Computed values

crystal  space group  system  theory  remark  result  experiment
tetragonal zircon BiVO<sub>4</sub>  -  +1.6% biaxial strain in the (001) plane  r2SCAN  -  lowest optical phonon frequency at Γ (imaginary shown as negative) 44.47 1/cm; average electronic part of the relative permittivity 5.216; long-wavelength refractive index n<sub>∞</sub> averaged over polarisation directions 2.284; birefringence (n<sub>e</sub> − n<sub>o</sub>) 0.333  unstrained BiVO4 (phase not stated): refractive index 2.45 (single crystal, at 670 nm, mean refractive index)
SnHgSe<sub>2</sub>  #160  -  rVV10  -  lowest optical phonon frequency at Γ (imaginary shown as negative) 20.86 1/cm  -
VPSe  #71  -  SevenNet-0 (machine-learned potential)  -  lowest optical phonon frequency at Γ (imaginary shown as negative) 108.9 1/cm  -
Cd<sub>2</sub>Y  #227  -  PBEsol  -  lowest optical phonon frequency at Γ (imaginary shown as negative) 52.91 1/cm; electron-phonon coupling strength λ 0.562; mean free path of electrons at 300 K 3.090 nm  -
Bi<sub>4</sub>Se<sub>3</sub>O<sub>4</sub>  #38  -  SevenNet-l3i5 (machine-learned potential)  -  lowest optical phonon frequency at Γ (imaginary shown as negative) 31.61 1/cm  -
PdCu2  C2/m  at 2 GPa  EAM (force field)  -  lowest optical phonon frequency at Γ (imaginary shown as negative) 106.4 1/cm  -
Fr<sub>2</sub>Ag<sub>3</sub>I<sub>2</sub>Br<sub>3</sub>  #12  -  r2SCAN  -  lowest optical phonon frequency at Γ (imaginary shown as negative) -29.96 1/cm; average electronic part of the relative permittivity 3.664; long-wavelength refractive index n<sub>∞</sub> averaged over polarisation directions 1.914  -
Sr<sub>4</sub>Zr<sub>3</sub>PbO<sub>12</sub>  #229  on the lattice of Ba4Zr3PbO12  PBEsol  -  lowest optical phonon frequency at Γ (imaginary shown as negative) -161.4 1/cm; average electronic part of the relative permittivity 4.769; long-wavelength refractive index n<sub>∞</sub> averaged over polarisation directions 2.184; birefringence (n<sub>e</sub> − n<sub>o</sub>) 0.000  -
Ni5PdCu2  I4/mmm  -  HSE06  doubtful  lowest optical phonon frequency at Γ (imaginary shown as negative) 100.9 1/cm  -
CdHg<sub>3</sub>ZnS<sub>5</sub>  #160  at 1.5 GPa  Stillinger-Weber (force field)  -  lowest optical phonon frequency at Γ (imaginary shown as negative) 35.87 1/cm  -
K<sub>3</sub>AuO<sub>2</sub>  #72  on the lattice of K3AgO2  HSE06  -  lowest optical phonon frequency at Γ (imaginary shown as negative) 40.75 1/cm  -
CsLaTeSe  #160  -  PBEsol  -  lowest optical phonon frequency at Γ (imaginary shown as negative) 50.68 1/cm; average electronic part of the relative permittivity 5.975; long-wavelength refractive index n<sub>∞</sub> averaged over polarisation directions 2.444; birefringence (n<sub>e</sub> − n<sub>o</sub>) -0.268  -
YAlO<sub>3</sub>  #74  -1% uniaxial strain along [100]  r2SCAN  -  lowest optical phonon frequency at Γ (imaginary shown as negative) 99.70 1/cm; average electronic part of the relative permittivity 3.936; long-wavelength refractive index n<sub>∞</sub> averaged over polarisation directions 1.984  unstrained YAlO3 (orthorhombic distorted perovskite (Pbnm), Pnma): electronic permittivity 3.7 (single crystal, along c, 300 K, spectroscopic ellipsometry); unstrained YAlO3 (perovskite): refractive index 1.94 (emission peak 347 nm)
In<sub>5</sub>As<sub>4</sub>Sb  #160  -  PBEsol  -  lowest optical phonon frequency at Γ (imaginary shown as negative) 26.81 1/cm  -
AlBN<sub>2</sub>  #31  -1% biaxial strain in the (001) plane  r2SCAN  -  lowest optical phonon frequency at Γ (imaginary shown as negative) 288.8 1/cm; orientation-averaged phonon thermal conductivity at 300 K 77.19 W/mK; average κ<sub>L</sub> at 300 K (isotopically pure) 79.06 W/mK  -
CdCo<sub>2</sub>P<sub>2</sub>  #139  +1.5% biaxial strain in the (100) plane  vdW-DF3-opt1  -  lowest optical phonon frequency at Γ (imaginary shown as negative) 108.4 1/cm  -
Pb<sub>5</sub>S<sub>2</sub>Se<sub>2</sub>Te  #160  -  PET-OMat-S (machine-learned potential)  -  lowest optical phonon frequency at Γ (imaginary shown as negative) 13.45 1/cm  -
Ge3Pb2C3  Fmm2  -  HSE06  -  lowest optical phonon frequency at Γ (imaginary shown as negative) 81.22 1/cm  -
Sn2MoS3Te3  P3m1  -  rVV10  -  lowest optical phonon frequency at Γ (imaginary shown as negative) 14.57 1/cm  -
powellite (CaMoO<sub>4</sub>)  -  -2% biaxial strain in the (001) plane  r2SCAN  -  lowest optical phonon frequency at Γ (imaginary shown as negative) 104.1 1/cm; average electronic part of the relative permittivity 3.802; long-wavelength refractive index n<sub>∞</sub> averaged over polarisation directions 1.950; birefringence (n<sub>e</sub> − n<sub>o</sub>) 0.012  unstrained CaMoO4 (powellite, I41/a): refractive index 2, size of the birefringence 0.011 (at 589 nm)
MoNi3Al2  P4/mmm  -  PBEsol  -  lowest optical phonon frequency at Γ (imaginary shown as negative) 130.0 1/cm  -
wurtzite MgTe  -  -2% uniaxial strain along [11-20]  PET-MAD-S 1.6 (machine-learned potential)  -  lowest optical phonon frequency at Γ (imaginary shown as negative) 35.56 1/cm  -
LiAg3I4  I-42m  +1% biaxial strain in the (001) plane  r2SCAN  -  lowest optical phonon frequency at Γ (imaginary shown as negative) 25.15 1/cm; average electronic part of the relative permittivity 4.133; long-wavelength refractive index n<sub>∞</sub> averaged over polarisation directions 2.033; birefringence (n<sub>e</sub> − n<sub>o</sub>) -0.016  -
Ga<sub>4</sub>AlAs<sub>3</sub>Sb<sub>2</sub>  #160  -  r2SCAN  -  lowest optical phonon frequency at Γ (imaginary shown as negative) 39.30 1/cm  -